DFT results

With PBEsol, we obtain for In$_{2}$Ga$_{5}$P$_{7}$ [I$\bar{4}$m2] (remark: doubtful) an average high-frequency dielectric constant of 10.96, a κ$_{l}$,avg (300 K) of 36.66 W/(m·K), an in-plane (⊥ c) lattice thermal conductivity at 300 K of 44.19 W/(m·K), a mean phonon thermal conductivity κ$_{ph}$ at 300 K, excluding phonon-isotope scattering of 38.26 W/(m·K) and a n$_{avg}$ (long-wavelength limit, mean over directions) of 3.310.
In experiments on AlPO4 (P3221), the electronic permittivity is 2.35 (along c, optical value quoted from Weber's handbook). In experiments on AlPO4 (berlinite, P3121), the refractive index is 1.524 (at 589 nm). With r²SCAN+D3(BJ)-ATM, we obtain for α-cristobalite aluminum orthophosphate an average high-frequency dielectric constant of 2.203 and a n$_{avg}$ (long-wavelength limit, mean over directions) of 1.484.
Calculations on Ag$_{2}$In$_{2}$Se$_{3}$Te [C2] with AK13 (remark: doubtful) yield an average high-frequency dielectric constant of 6.958 and a n$_{avg}$ (long-wavelength limit, mean over directions) of 2.638.
Calculations on MgSnF6 [Fm-3m] (at 16 GPa) with LDA yield an average high-frequency dielectric constant of 1.990, a n$_{avg}$ (long-wavelength limit, mean over directions) of 1.411 and a signed birefringence (n$_{ε}$ − n$_{ω}$) of 0.000.
Calculations on RbLiCdS$_{2}$ [I$\bar{4}$m2] with PBEsol yield an average high-frequency dielectric constant of 4.619, a n$_{avg}$ (long-wavelength limit, mean over directions) of 2.149 and a signed birefringence (n$_{ε}$ − n$_{ω}$) of -0.158.
Calculations on ordered Zn$_{0.25}$Cd$_{0.75}$Te [Amm2] with PBEsol (remark: doubtful) yield an average high-frequency dielectric constant of 8.286 and a n$_{avg}$ (long-wavelength limit, mean over directions) of 2.878.
With r²SCAN+D3(BJ), we obtain for SrZrO$_{3}$ (strontium zirconium oxide) [R$\bar{3}$] an average high-frequency dielectric constant of 3.754, a n$_{avg}$ (long-wavelength limit, mean over directions) of 1.938 and a signed birefringence (n$_{ε}$ − n$_{ω}$) of -0.114.
Calculations on CdGa$_{2}$Se$_{2}$Te$_{2}$ [C2] (cell parameters taken from MgGa$_{2}$Se$_{2}$Te$_{2}$) with PBEsol (remark: doubtful) yield an average high-frequency dielectric constant of 9.304 and a n$_{avg}$ (long-wavelength limit, mean over directions) of 3.050.
With r²SCAN+D4, we obtain for RbNaCd$_{2}$P$_{2}$ [P4mm] (cell parameters taken from RbNaMg$_{2}$P$_{2}$) (remark: doubtful) an average high-frequency dielectric constant of 8.074 and a n$_{avg}$ (long-wavelength limit, mean over directions) of 2.841.
Calculations on CdI$_{2}$Cl [C2] with PBEsol yield an average high-frequency dielectric constant of 5.055 and a n$_{avg}$ (long-wavelength limit, mean over directions) of 2.248.
With r²SCAN+D3(BJ)-ATM, we obtain for Bi$_{2}$O$_{2}$S (bismuth oxysulphide) [Pnnm] an average high-frequency dielectric constant of 9.359 and a n$_{avg}$ (long-wavelength limit, mean over directions) of 3.059.
Calculations on CsRbYInO$_{4}$ [P2/m] with LDA yield an average high-frequency dielectric constant of 4.184 and a n$_{avg}$ (long-wavelength limit, mean over directions) of 2.046.
Calculations on GaAl2BP4 [R3m] (+2.4% biaxial strain in the (0001) plane) with PBEsol (remark: doubtful) yield an average high-frequency dielectric constant of 9.926 and a n$_{avg}$ (long-wavelength limit, mean over directions) of 3.151.
Calculations on Au$_{4}$Se$_{4}$IBr$_{3}$ [P1] with HLE16 (remark: doubtful) yield an average high-frequency dielectric constant of 8.792 and a n$_{avg}$ (long-wavelength limit, mean over directions) of 2.965.
With r2SCAN, we obtain for SnSi$_{2}$O$_{6}$ [C2] an average high-frequency dielectric constant of 2.659 and a n$_{avg}$ (long-wavelength limit, mean over directions) of 1.631.
Calculations on Na$_{4}$Ba$_{3}$SrAs$_{4}$ [P$\bar{4}$3m] with PBEsol (remark: doubtful) yield an average high-frequency dielectric constant of 6.873 and a n$_{avg}$ (long-wavelength limit, mean over directions) of 2.622.
With PBEsol, we obtain for MgCdZn$_{2}$Se$_{4}$ [P$\bar{4}$2m] (remark: doubtful) an average high-frequency dielectric constant of 6.743, a κ$_{l}$,avg (300 K) of 7.064 W/(m·K), an in-plane (⊥ c) lattice thermal conductivity at 300 K of 7.069 W/(m·K), a lattice thermal conductivity in the c direction at 300 K of 7.054 W/(m·K), a mean phonon thermal conductivity κ$_{ph}$ at 300 K, excluding phonon-isotope scattering of 7.273 W/(m·K) and a n$_{avg}$ (long-wavelength limit, mean over directions) of 2.597.
With AM05, we obtain for AlBiO$_{4}$ [P3$_{1}$21] an average high-frequency dielectric constant of 4.135 and a n$_{avg}$ (long-wavelength limit, mean over directions) of 2.033.
With PBEsol, we obtain for Al₄GaInP₆ [P3m1, #156] (remark: doubtful) an average high-frequency dielectric constant of 9.078, a κ$_{l}$,avg (300 K) of 29.68 W/(m·K), an in-plane (⊥ c) lattice thermal conductivity at 300 K of 37.47 W/(m·K), a lattice thermal conductivity in the c direction at 300 K of 14.09 W/(m·K), a mean phonon thermal conductivity κ$_{ph}$ at 300 K, excluding phonon-isotope scattering of 29.91 W/(m·K) and a n$_{avg}$ (long-wavelength limit, mean over directions) of 3.013.
Calculations on YTlGeCl$_{6}$ [P312] with r2SCAN yield an average high-frequency dielectric constant of 3.368, a n$_{avg}$ (long-wavelength limit, mean over directions) of 1.835 and a signed birefringence (n$_{ε}$ − n$_{ω}$) of -0.093.
Calculations on Ba$_{4}$Bi$_{3}$SbO$_{10}$ [P1] with PBEsol yield an average high-frequency dielectric constant of 5.311 and a n$_{avg}$ (long-wavelength limit, mean over directions) of 2.305.
Calculations on Ba$_{2}$BiI [R$\bar{3}$m] with PBEsol (remark: doubtful) yield an average high-frequency dielectric constant of 7.955, a κ$_{l}$,avg (300 K) of 1.112 W/(m·K), an in-plane (⊥ c) lattice thermal conductivity at 300 K of 1.290 W/(m·K), a lattice thermal conductivity in the c direction at 300 K of 0.757 W/(m·K), a mean phonon thermal conductivity κ$_{ph}$ at 300 K, excluding phonon-isotope scattering of 1.113 W/(m·K) and a n$_{avg}$ (long-wavelength limit, mean over directions) of 2.821.
With PBEsol, we obtain for Rb2PdCd2Cl8 [C2/m] an average high-frequency dielectric constant of 3.545 and a n$_{avg}$ (long-wavelength limit, mean over directions) of 1.883.
With r²SCAN+D3(BJ), we obtain for Cs₂Rb₂HFBr₂ [P2/m] an average high-frequency dielectric constant of 2.499 and a n$_{avg}$ (long-wavelength limit, mean over directions) of 1.581.